First-principles data

formula, space group, case, method, remark, result, measured
Rb4AuS, R-3m, -, r²SCAN+rVV10, the magnetic order is undecided, net magnetic moment 0.13 μB per atom, -
orthorhombic magnesium germanium nitride, "Pna2₁, #33", C incorporated on the N sublattice (C_N), "the study of a defect (r²SCAN+rVV10, against HSE06's band edges)", -, "defect's formation energy in mid-gap, under the growth that favours it 2.55 eV", -
NaYIrO₄(130) slab, "Pnma, #62", slab: large, RPBE, -, adsorption energy of O by RPBE 0.689 eV; adsorption energy of OOH by RPBE 2.41 eV; adsorption energy of O less that of OOH by RPBE -1.72 eV, -
TeO3, R-3c, -, "derived from HSE06, and from the study of doping limits (r²SCAN, against HSE06's band edges)", -, span between the two doping limits 4.05 eV, -
Rb₆OBr₄, "R3̄c, #167", -, r²SCAN+rVV10, -, volume 35.8 Å³ per atom, volume = 36.95 Å³/atom (diffraction)
sulfur dioxide(120) slab, "Aea2, #41", -, r²SCAN+rVV10, -, surface energy 0.17 J/m², -
Zn4TeSe3, Pmm2, (010) surface, "HSE06, as a correction to r²SCAN+rVV10", -, ionisation energy by HSE06 5.76 eV; electron affinity by HSE06 at the most stable face 3.69 eV, -
Sc₈TcSi₇O₂₈, "Cm, #8", -, r²SCAN0, -, formation energy -3.39 eV per atom, -
KAg, "R3̄m, #166", -, rev-vdW-DF2, -, volume 40.1 Å³ per atom, -
Fe₃Ni₆Zn(001) slab, "P2₁/m, #11", -, r2SCAN meta-GGA, -, surface energy 2.37 J/m², -
Cu₁₆Cd₇BeSi₈S₃₂, "Cm, #8", -, HSE06 hybrid DFT, -, volume 19.1 Å³ per atom, -
wurtzite ZnO, P63mc, interstitial Li, "the study of a defect (r²SCAN, against HSE06's band edges)", -, "defect's formation energy in mid-gap, under the growth that favours it -0.25 eV; interstitial's formation energy in mid-gap, from its element -1.64 eV", -
Sn₃WO₆, "C2/c, #15", -, r²SCAN+rVV10, -, volume 16.2 Å³ per atom, -
BaMg₄Ge₃, "P4/mmm, #123", -, r²SCAN+rVV10, -, bulk modulus 53 GPa, -
CuGeAsS, "Pmn2₁, #31", -, r²SCAN+rVV10, -, formation energy -0.26 eV per atom, -
K₃(SH)S, "P2₁/c, #14", -, r²SCAN+rVV10, -, net magnetic moment 0.00 μB per atom, -
Hf₅ZrC₄, "C2/m, #12", interstitial H (Hᵢ), r2SCAN meta-GGA, -, binding energy of one added H atom 0.68 eV; volume that one added H atom takes up 1.3 Å³; change of the cell's net moment with one H atom added 0.00 μB, -
Sc₁₂MgCo₅(010) slab, "Immm, #71", -, r2SCAN meta-GGA, -, surface energy 1.25 J/m², -
Pb₂PtO₆, "Pnnm, #58", -, r2SCAN meta-GGA, -, volume 13.9 Å³ per atom, -
(SF3)(BF4), Pnma, -, a fit to the RPA's screening (on r²SCAN's bands), -, inverse range of the screening 1.44 Å⁻¹, -
Ca₂P₂S₆, "P2₁/c, #14", -, r2SCAN meta-GGA, -, bulk modulus 37 GPa, -
K₂SrP₄O₁₂, "I4̄, #82", -, r2SCAN meta-GGA, -, density 2.84 g/cm³; energy above competing phases -13 meV/atom; cohesive energy 5.29 eV/atom, "density = 2.838 g/cm³ (tetragonal, X-ray diffraction)"
V₂WMo, "Fm3̄m, #225", -, r2SCAN meta-GGA, -, formation energy -0.10 eV per atom, -
Ce₂NiRu(111̄) slab, "P2₁/c, #14", spin-unpolarized, r2SCAN meta-GGA, -, work function 2.73 eV, -
Ti₄N(100) slab, "C2/m, #12", -, the study of adsorption in HSE06+D4 (starting from r²SCAN's structures), -, adsorption energy of H by HSE06+D4 -1.616 eV, -
LiSc₂O₃, "C2/m, #12", -, r2SCAN meta-GGA, -, shear modulus 100 GPa; Young's modulus 245 GPa, -
CoRu, "Pmma, #51", isolated Ti solute atom, r2SCAN meta-GGA, -, heat of solution of Ti -1.37 eV; heat of solution of Ti at saturation 0.31 eV; change of volume by one atom of Ti 1.3 Å³, -
BaAu₂Bi₄, "P4₂/mnm, #136", -, r²SCAN+rVV10, -, volume 29.4 Å³ per atom, -
Ba₂HfTiO₆, "Fm3̄m, #225", -, r2SCAN meta-GGA, -, static dielectric constant 86.3, "BaHf0.5Ti0.5O3 (alloy, amorphous): static permittivity = 18 (film, at 100 kHz, as deposited at 400 C, approximate, capacitance-voltage)"
Rh₂Pd₁₃, "P1̄, #2", -, r2SCAN meta-GGA, -, formation energy 0.02 eV per atom, -
Ca2LaHg3, Cmmm, -, r2SCAN meta-GGA, -, volume 27.7 Å³ per atom, -
WCo₂B₄, "Immm, #71", -, r2SCAN meta-GGA, -, bulk modulus 333 GPa, -